Compound	Space group	Case	Theory	Remark	Result	measured
ClInK6Te4	P6_3mc	S-for-Te substitution (STe) (4-fold site), sublattice concentration 1/16	hybrid DFT (HSE06)	-	calculated largest energy gap near the Fermi level 2.909 eV; calculated energy gap between occupied and unoccupied states 2.909 eV	-
ordered Rb0.5K0.5C	Pnma	-	hybrid DFT (HSE06)	-	calculated largest energy gap near the Fermi level 5.025 eV; calculated energy gap between occupied and unoccupied states 5.025 eV	-
argyrodite ClLi6O5P	-	neutral Li-site vacancy (VLi), supercell size: 52 atoms	DD-PBE0	doubtful	calculated largest energy gap near the Fermi level 4.627 eV	-
Al2BInN4	P-42m	-	r²SCANh	-	calculated largest energy gap near the Fermi level 3.213 eV; calculated energy gap between occupied and unoccupied states 3.213 eV	-
scandium lead zirconium oxide Sc2PbZrO6	R3	-	HSE12s	-	calculated largest energy gap near the Fermi level 4.424 eV; calculated energy gap between occupied and unoccupied states 4.424 eV	-
iron aluminum silicide Fe3Al2Si3	P-1	-	hybrid DFT (HSE06)	-	calculated largest energy gap near the Fermi level 0.964 eV; calculated energy gap between occupied and unoccupied states 0.964 eV	band gap 0.18 eV (polycrystal, Arrhenius plot of resistivity)
S4Se6Sn4Zr	P3m1	-	HSE06+D3(BJ)	-	calculated largest energy gap near the Fermi level 1.164 eV; calculated energy gap between occupied and unoccupied states 1.164 eV	-
Ag2GeHgSTe3	Cm	Se-for-S substitution (SeS), sublattice concentration 1/4	GW (G₀W₀@r²SCAN)	-	calculated largest energy gap near the Fermi level 0.482 eV; calculated energy gap between occupied and unoccupied states 0.482 eV	-
akimotoite (magnesium metasilicate)	-	Cu-for-Si substitution (CuSi), sublattice concentration 1/8	hybrid DFT (HSE06)	-	calculated largest energy gap near the Fermi level 5.209 eV; calculated energy gap between occupied and unoccupied states 0.925 eV; M_tot per cell 1 μB; largest atomic spin magnetic moment 0.497 μB	undoped MgSiO3 (enstatite, Pbca): band gap 8.8 eV (300 K, normal-incidence specular reflectance)
delafossite silver indium oxide	R-3m	-	B1WC	-	calculated largest energy gap near the Fermi level 1.505 eV; calculated energy gap between occupied and unoccupied states 1.505 eV	band gap 2.05 eV (3-layer polytype, powder, diffuse reflectance)
La3O3S	R-3	-	hybrid DFT (HSE06)	-	calculated largest energy gap near the Fermi level 3.073 eV; calculated energy gap between occupied and unoccupied states 0.883 eV	-
cesium sodium thallium fluoride Cs2NaTlF6	Fm-3m	-	r²SCANh	-	calculated largest energy gap near the Fermi level 5.358 eV; calculated energy gap between occupied and unoccupied states 5.358 eV	-
AgP2S6V	-	Zn-for-P substitution (Zn_P) in a sheet, sublattice concentration 1/4	N12-SX	not the ground state	calculated largest energy gap near the Fermi level 0.741 eV; calculated energy gap between occupied and unoccupied states 0.741 eV; M_tot per cell 3 μB; largest atomic spin magnetic moment 1.786 μB	-
thortveitite-type Sc2Ge2O7	C2/m	Lu substituting for Sc, 1 in 8	PBE0	-	calculated largest energy gap near the Fermi level 6.939 eV; calculated energy gap between occupied and unoccupied states 6.939 eV	-
indium monoantimonide-I	-	-	hybrid DFT (HSE06)	-	calculated largest energy gap near the Fermi level 0.435 eV; calculated energy gap between occupied and unoccupied states 0.435 eV	band gap 0.18 eV (zincblende, 298 K)
barium trisulfide	Aea2	Bi-for-S substitution (BiS) (5-fold site), sublattice concentration 1/24	B3PW91	-	calculated largest energy gap near the Fermi level 1.337 eV; calculated energy gap between occupied and unoccupied states 1.337 eV; M_tot per cell 1 μB; largest atomic spin magnetic moment 0.333 μB	BaS3 (P-421m): band gap 2.6 eV (film, 295 K, optical transmission)